{"formula": "C16H24Br4CuN2", "sg": "C2", "xc": "optB86b-vdW+U", "total magnetic moment per atom [Bohr magnetons per atom]": 0.02}
{"formula": "IrNi3Si5Zr3", "sg": "R3m", "xc": "MACE-MPA-0 (machine-learned potential)", "bulk modulus B_0 [GPa]": 122}
{"formula": "TaTi5", "sg": "P-62m", "xc": "r²SCAN", "V/N [A^3/atom]": 17.5}
{"formula": "AlCoSn", "sg": "Pnma", "xc": "PBEsol", "theoretical VBM–CBM gap [eV]": 0.00}
{"formula": "Ca3WO6", "sg": "P21/c", "experiment": "volume = 12.91 Å³/atom (diffraction)", "xc": "HSE06", "V/N [A^3/atom]": 12.9}
{"formula": "C5H4N2O3Se2", "sg": "P-1", "case": "at 2 GPa", "xc": "LDA", "theoretical direct band gap [eV]": 2.223}
{"formula": "Al2La2MgZn", "sg": "Immm", "xc": "optB86b-vdW", "remark": "doubtful: it includes the strain energy of another functional's geometry", "ΔH_f [eV atom⁻¹]": -0.29}
{"formula": "WSnS2Se2", "sg": "P-6m2", "xc": "rev-vdW-DF2", "V/N [A^3/atom]": 21.4}
{"formula": "S4SnW", "sg": "R3m", "xc": "HSE06", "electron effective mass [m_e]": 0.38}
{"formula": "Li2MgBr4", "sg": "Cmmm", "xc": "HSE06", "V/N [A^3/atom]": 23.8}
{"formula": "GeHfO4", "sg": "Cmmm", "xc": "LDA", "remark": "doubtful: it includes the strain energy of another functional's geometry", "ΔH_f [eV atom⁻¹]": -2.86}
{"formula": "ordered Mg0.5Hg0.5S", "sg": "Cm", "xc": "r2SCANh", "theoretical direct band gap [eV]": 2.046}
{"formula": "Mo2Re2S7Se", "sg": "P3m1", "case": "pressure: 0.5 GPa", "xc": "HSE12s+SOC", "theoretical VBM–CBM gap [eV]": 0.00}
{"formula": "Co3Sn4", "sg": "C2/m", "case": "no spin", "xc": "PBEsol", "DOS near E_F (about ±0.4 eV) [states/eV per atom]": 1.003, "ΔE vs. the FM-initialized calculation [meV per Co atom]": 2.51}
{"formula": "CdO3Zn2", "sg": "Cmc21", "xc": "SevenNet-0+D3(BJ) (machine-learned potential)", "V/N [A^3/atom]": 13.5}
{"formula": "Co3AgAl4", "sg": "P3m1", "case": "on the lattice of Co3CuAl4", "xc": "r2SCAN+rVV10", "C13 [GPa]": 104.5, "C33 [GPa]": 266.8, "C44 [GPa]": 55.93, "maximum site-projected spin moment [μ_B]": 1.801, "VRH Poisson's ratio": 0.341}